First-principles data

When trigonal Y2O2Se (P-3m1, no. 164) is calculated with r²SCAN, the volume per atom is 17 A^3/atom.
We ran r2SCAN+rVV10 on tetragonal VMo2O6 (P42/mnm, no. 136) and found that its volume per atom is 11 A^3/atom.
We ran r²SCAN on rhombohedral Pm6BiO12 (R-3, no. 148) and found that its volume per atom is 15 A^3/atom.
When monoclinic MnCo3B4 (Pm, no. 6) is calculated with r²SCAN, the volume per atom is 8 A^3/atom.
When tetragonal Ga2SnBi2 (I4/mmm, no. 139) is calculated with r2SCAN+rVV10, the volume per atom is 26 A^3/atom.
When monoclinic Tl2Mn3F8 (C2/m, no. 12) is calculated with r2SCAN+U, the volume per atom is 18 A^3/atom.
When monoclinic MgTi4N5 (C2/m, no. 12) is calculated with r²SCAN, the volume per atom is 10 A^3/atom.
We ran HSE on monoclinic PdSeO4 (C2/c, no. 15) and found that its volume per atom is 16 A^3/atom.
We ran r²SCAN on tetragonal Ca2In5Bi (P4/mmm, no. 123) and found that its volume per atom is 27 A^3/atom.
When rhombohedral Tm2Fe17C3 (R-3m, no. 166) is calculated with r²SCAN, the volume per atom is 12 A^3/atom.
We ran r2SCAN+rVV10 on orthorhombic Bi2TeSe2 (Pnma, no. 62) and found that its volume per atom is 31 A^3/atom. In experiments on Bi2TeSe2 (R-3m), the volume is 29.43 Å³/atom (diffraction).
We ran r²SCAN on orthorhombic ordered Ag2Se2.5S0.5 (Pmmn, no. 59) and found that its volume per atom is 24 A^3/atom.